First-principles data

With r2SCAN+rVV10, we obtain for TaCuPbS4 (I-4) a density of 5.98 g/cm³, an energy above competing phases of 121 meV/atom and a cohesive energy of 4.71 eV/atom.
Calculations on Ni2BaGe2 (I4/mmm) with GGA-PBE yield a volume of 20.6 Å³ per atom.
With r2SCAN+D4, we obtain for TiNF (Pmmn) a net magnetic moment of 0.00 μB per atom.
With HSE, we obtain for TaSe2Cl2 (P-1) a calculated band gap of 1.61 eV.
Calculations on Sn2Hf2CaLi (P-4m2) with GGA-PBE yield a volume of 23.3 Å³ per atom.
Calculations on a TaLuSr2O6(110) slab (C2/m) (against: SiC) with r²SCAN yield a semilocal ionisation energy of 5.00 eV and a semilocal electron affinity of 0.87 eV.
With r²SCAN, we obtain for RuTaP (Pnma) a volume of 13.9 Å³ per atom.
With r²SCAN, we obtain for Ir4LaB4 (P4_2/n) a volume of 13.1 Å³ per atom. In the lab, it shows a volume of 12.99 Å³/atom (diffraction).
With evGW0 from r2SCAN, we obtain for ScNaO2 (Fd-3m) a least direct gap by evGW0 of 6.89 eV.
Calculations on LiSrAlF6 (P-31c) with r²SCAN yield a net magnetic moment of 0.00 μB per atom.
Calculations on Zn2Ni3Sr (Cmmm) with r²SCAN yield a calculated band gap of 0.00 eV.
With r²SCAN, we obtain for ThNiN2 (P-42_1m) a net magnetic moment of 0.00 μB per atom.
With r²SCAN, we obtain for Be3B2O6 (I-43m) a density of 2.43 g/cm³, an energy above competing phases of 15 meV/atom and a cohesive energy of 6.49 eV/atom.
Calculations on H(i) in Al6Re (Cmcm) with r²SCAN yield a binding energy of one added H atom of -0.35 eV, a volume that one added H atom takes up of 2.5 Å³ and a change of the cell's net moment with one H atom added of 0.00 μB.
Calculations on SiO2: α-quartz with 3 Ge and 1 O added, and 3 Si removed, in charge state −2, structure a5d63d with our DFT code (PBEsol) yield an energy from the start of -0.92 eV.
With our DFT code (r2SCAN), we obtain for GaAs grown in a hydrogen ambient (10^−3.5 bar, 1000 °C, anion share 0) with Ge at a doping level of 10^17.85 cm⁻³ and given a post-growth anneal at 350 °C a log10 of the holes per cm³ of 18.08, an acceptor level of 0.0323 eV, a log10 of the compensating charge per cm³ of 12.89 and a supersaturation of -1.14 eV.
Calculations on BiOF (P-43m) with GGA-PBEsol yield a net magnetic moment of 0.00 μB per atom.
Calculations on Pd4SbP (Cmc2_1) with r²SCAN yield a volume of 16.3 Å³ per atom.
Calculations on PbV2O6 (C2/m) with HSE yield a calculated band gap of 3.36 eV. Measurements on PbV2O6 (Pnma) find a band gap of 2.6 eV.
With GGA-PBEsol, we obtain for GaSb strained by +1.4% an energy above the binaries of 0.0 meV per atom.
With r²SCAN, we obtain for NiBa2Si (P-6m2) a density of 5.03 g/cm³, a cohesive energy of 3.66 eV/atom and a states at Fermi level of 0.741 per eV per atom.
Calculations on the system GeHFClI with Quantum ESPRESSO (B86bPBE-XDM) yield a lattice energy of 60.9 kJ/mol.
With vdW-DF-cx, we obtain for HgBaI (P-3m1) (spin-restricted) a density of 6.34 g/cm³ and a states at Fermi level of 0.264 per eV per atom.
With our DFT code (PBEsol), we obtain for InP: InP with 2 C and 2 O added, and 1 In and 1 P removed, in charge state −2, structure 707ca2 an energy from the start of -3.19 eV.
Calculations on SnS, doped with 10^18.75 cm⁻³ Li, grown at 400 °C with anion share 0.8 with HSE (33% exact exchange) with charged-cell correction yield an acceptor level of 0.00139 eV.
With r²SCAN, we obtain for Al4Li4Si4H (R3m) a density of 1.98 g/cm³, a cohesive energy of 3.32 eV/atom and a states at Fermi level of 0.183 per eV per atom.
With DD-r2SCANH with spin-orbit coupling, we obtain for PaBO4 (I41/amd) a calculated band gap of 4.78 eV.
Calculations on BiCdO2Br (Cmcm) with r2SCAN+rVV10 yield a net magnetic moment of 0.00 μB per atom.
Calculations on the cation-first AlSb-on-Ga3InP2Sb2 heterojunction at a strain of +0% with VASP (LAK) (remark: positive if it keeps its carrier in the second material) yield a valence band offset of -0.193 eV and a conduction band offset of 0.619 eV.
With HSE, we obtain for ilmenite-type TiZnO3 (R-3) a calculated band gap of 4.86 eV. In the lab, TiZnO3 (R-3) shows a band gap of 3.06 eV.
With VASP (PBEsol), we obtain for the Σ7(21-30) GB in Ti with co-segregated Ca and Ni a boundary energy of -0.323 J/m², a segregation energy of -0.955 eV per solute and a boundary expansion of 1.33 Å.
Calculations on GeCl4 (P2_1/c) with HSE yield a calculated band gap of 5.57 eV.